First-principles data

Nb in Im-3m / rev-vdW-DF2 / magnetization M: 0.00 μ_B/atom
CdI2-type MgI<sub>2</sub> in P-3m1 / r2SCAN+D3 / lattice constant a: 4.154 angstrom / c-axis lattice parameter: 6.903 angstrom [lab value: a = 4.148, c = 6.894 Å (hexagonal)]
Hg<sub>3</sub>Cs<sub>2</sub>S<sub>4</sub> in Ibam / DFT-HSE06 / calculated E<sub>g</sub>: 2.81 eV [lab value: band gap 2.8 eV]
Au<sub>2</sub>Nb in P6/mmm / PET-OMat (a learned potential that was trained on PBE), at its own relaxed structure and not DFT's / cell volume per atom: 17.5 Å3/atom [lab value: volume 16.89 Å³/atom (diffraction)]
B2 CdTm / DFT (LDA) / enthalpy of formation: -0.35 eV per atom
wurtzite CdSe / DFT-r2SCAN / calculated E<sub>g</sub>: 1.09 eV [lab value: band gap 1.8 eV (0 K)]
rocksalt LiBr in Fm-3m / rVV10 / shear modulus (isotropic average): 17.8 GPa / orientation-averaged Young's modulus: 44.3 GPa / Poisson's ratio of a randomly oriented polycrystal: 0.246 / elastic modulus C<sub>11</sub>: 48.9 GPa / elastic modulus C<sub>12</sub>: 19.2 GPa / elastic modulus C<sub>13</sub>: 19.2 GPa [lab value: shear modulus 14.7 GPa (rock salt, 300 K, Hill average of single-crystal elastic constants, ultrasonic pulse), Young's modulus 37.67 GPa (NaCl structure, polycrystal, 298 K, Voigt-Reuss-Hill average of single-crystal constants, from single-crystal elastic constants), Poisson's ratio 0.259 (rock salt, 300 K, Hill average of single-crystal elastic constants, ultrasonic pulse), C11 39.4 GPa (rocksalt), C12 19.07 GPa (B1, single crystal, 298 K, adiabatic)]
pyrochlore Ti<sub>2</sub>Yb<sub>2</sub>O<sub>7</sub> / optB88-vdW / magnetization M: 0.18 μ_B/atom
Hg<sub>3</sub>Bi<sub>2</sub>S<sub>2</sub>Cl<sub>8</sub> in C2/m / BLYP / lattice constant a: 13.526 angstrom / lattice parameter b: 7.789 angstrom / c-axis lattice parameter: 9.821 angstrom / beta: 115.62 ° [lab value: a = 12.938, b = 7.383, c = 9.261 Å (on the paper's own axes)]
Heusler FeCo<sub>2</sub>Ge in Fm-3m / BLYP / spin contribution to the Co magnetic moment: 1.41 Bohr magnetons / spin contribution to the Fe magnetic moment: 2.87 Bohr magnetons [lab value: ordered moment 2.56 μB (for Fe, 5 K, powder neutron diffraction)]
SnTi<sub>2</sub>C MAX phase / PBE0 / bulk modulus B<sub>0</sub>: 152 GPa [lab value: bulk modulus 152 GPa (MAX phase)]
InNaTe<sub>2</sub> in I4/mcm / BEEF-vdW / cell volume per atom: 32.8 Å3/atom [lab value: volume 31.53 Å³/atom (diffraction)]
PdCs<sub>2</sub>Se<sub>8</sub> in I4<sub>1</sub>/acd / LAK / calculated E<sub>g</sub>^dir: 1.52 eV
beta-NiS / revPBE+D3 (remark: D3 may have made this false) / lattice constant a: 9.413 angstrom / c-axis lattice parameter: 3.097 angstrom [lab value: a = 9.612 Å (millerite)]
Nb2SnC MAX phase in P63/mmc / r2SCAN+rVV10 / elastic modulus C<sub>33</sub>: 276 GPa / elastic modulus C<sub>44</sub>: 110 GPa / elastic modulus C<sub>66</sub>: 80.8 GPa
VAgRb<sub>2</sub>S<sub>4</sub> in Fddd / DFT-HSE06 / cell volume per atom: 29.4 Å3/atom [lab value: volume 28.16 Å³/atom (diffraction)]
cubic Laves phase Al<sub>2</sub>La / revTPSS / lattice constant a: 8.078 angstrom [lab value: a = 8.18 Å (C15 (Cu2Mg type), diffraction)]
D023 ZrAl3 in I4/mmm / DFT-r2SCAN / atomization energy per atom: 4.64 eV per atom
Bi<sub>4</sub>GeTe<sub>7</sub> in P-3m1 / LAK / cell volume per atom: 37.3 Å3/atom
Cs3Sb2Br9 in P-3m1, on the r2SCAN+rVV10 structure / r2SCANh / calculated E<sub>g</sub>: 2.47 eV [lab value: optical gap 2.31 eV (layered vacancy-ordered perovskite, powder, UV-vis reflectance)]
Cu6Sn5 in C2/c / AM05 / cell volume per atom: 17.4 Å3/atom [lab value: volume 17.78 Å³/atom (diffraction)]
IrCr<sub>3</sub> in Pm-3n / DFT (LDA) / enthalpy of formation: -0.07 eV per atom
BaNd2CuO5 in P4/mbm / DFT-HSE06 / ε<sub>s</sub>: 22.6 [lab value: static permittivity 17.6 (ceramic, microwave frequency (GHz))]
hexagonal La2O3 in P-3m1 / RPBE, Reuss's bound, as under hydrostatic pressure / bulk modulus B<sub>0</sub>: 101 GPa [lab value: bulk modulus 113 GPa (A-type hexagonal)]